Computed values

DFT (PBEsol) run on fluorite-type Al2Cu [Fm-3m] finished: density of states within about 0.2 eV of the Fermi level = 0.276 states/eV per atom, mean Fermi velocity = 11.50 10⁵ m/s, shear modulus (Hill average) = 59.01 GPa, Young's modulus (Hill average) = 148.4 GPa, elastic constant C11 = 169.3 GPa, elastic constant C12 = 68.32 GPa [measured: Al2Cu (I4/mcm): shear modulus 41.4 GPa (4.2 K, ultrasonic pulse-echo), Young's modulus 103 GPa]
DFT (PBE) run on niobium pentoxide [Pbam, orthorhombic] finished: volume = 17.9 Å³ per atom [measured: Nb2O5 (C2/c): volume 11.91 Å³/atom (diffraction)]
MACE-MPA-0 (machine-learned potential) run on half-Heusler BiNiGd finished: bulk modulus = 93 GPa
DFT (PBEsol) run on PtCd4 [Ccce] finished: density of states within about 0.2 eV of the Fermi level = 0.408 states/eV per atom
r2SCAN meta-GGA run on CoPt2NiGe4 (cobalt platinum nickel germanide) [Pm, monoclinic], +0.8% uniaxial strain parallel to [100] finished: lattice constant a = 5.464 Å, lattice constant b = 3.567 Å, lattice constant c = 6.050 Å, density = 11.24 g/cm³, mean distance to the nearest neighbour = 2.383 Å, shortest distance from Pt to its first shell of neighbours = 2.484 Å
DFT (PBEsol) run on WVS4 (tungsten vanadium sulfide), atomically thin sheet, strained +1.6% along both in-plane axes (remark: without LO-TO splitting) finished: top optical phonon = 413 cm⁻¹
DFT-LDA run on zinc-blende gallium arsenide [F-43m, cubic], -0.75% (110) biaxial strain finished: energy relative to the unstrained cell = 1.280 meV/atom, mean in-plane stress, positive in tension = -1.233 GPa
PET-OMAD-S (machine-learned potential) run on HfMo5N6 [C2/m] finished: energy of formation = -0.77 eV per atom